Calculated properties

Crystal	Space group	Case	Functional	Remark	Result	expt.
InSc2Ag	#123	same cell size and shape as MgSc2In	PET-OMat-S (machine-learned potential)	without LO-TO splitting	highest Γ-point phonon frequency 213 cm⁻¹	-
In2Mg6Ca	#123	-	PET-OMat-S (machine-learned potential)	without LO-TO splitting	highest Γ-point phonon frequency 237 cm⁻¹	-
Si4GePt3	#146	-	r²SCAN	-	ρ 9.417 g/cm³; average nearest-neighbor distance ⟨d_NN⟩ 2.387 Å; lattice parameter along the a axis 8.341 Å; lattice parameter c 6.763 Å; ⟨d_NN⟩ (Pt site, 4-fold coordination) 2.411 Å	-
In2NP	#156	(0001) biaxial strain, ε = +0.75%	r²SCAN	-	computed electronic band gap 0.00 eV	-
D0c AlPt3	-	-	r²SCAN	-	ΔE_f -0.73 eV atom⁻¹	AlPt3 (P4/mbm): formation enthalpy = -280 kJ/mol (quoted from the de Boer 1988 and Pretorius 1991 compilations)
rhombohedral BaBiO3	R-3	+1.6% uniaxial strain along [0001]	DFT-LDA	-	near-Fermi-level density of states (DOS, window half-width ≈ 0.2 eV) 0.079 states/eV per atom; strain-induced change in total energy 1.450 meV per atom; longitudinal stress in uniaxial tension (+) or compression (−) 1.947 GPa	-
Cd2AsI	I-42d	-	DFT-LDA	-	computed minimum direct band gap 0.415 eV	-
KNbO3	Amm2	-0.8% biaxial strain in the (010) plane	r2SCAN+D3(BJ)-ATM	-	volume 12.8 Å³ per atom	unstrained KNbO3 (Amm2): volume = 12.94 Å³/atom (diffraction)
CuYOSe	#129	-	N12	-	ΔE_f -1.95 eV atom⁻¹	-
ZnAuMg	#6	-	HSE	-	ΔE_f -0.32 eV atom⁻¹	-
La2Si2Te	R-3m	-	r²SCAN	-	ΔE_f -1.21 eV atom⁻¹	-
BiYK2S4	#10	+2.25% uniaxial strain parallel to [100]	HSE	-	computed minimum direct band gap 3.014 eV; strain-induced change in total energy 3.179 meV per atom; longitudinal stress in uniaxial tension (+) or compression (−) 1.717 GPa	-
KMgPCl6	P312	+3.6% biaxial strain in the (10-10) plane, other dimensions held	DFT-LDA	-	strain-induced change in total energy 9.220 meV per atom; average in-plane normal stress (+ tensile, − compressive) 1.460 GPa	-
Y2N	#166	-	vdW-DF-cx	-	near-Fermi-level density of states (DOS, window half-width ≈ 0.2 eV) 1.002 states/eV per atom	-
InP	P42/mnm	-	PET-OMat-S (machine-learned potential)	-	volume 27.9 Å³ per atom	InP (F-43m): volume = 25.03 Å³/atom (diffraction)
Al4BP5	#160	-	SevenNet-0 (machine-learned potential)	-	volume 18.9 Å³ per atom	-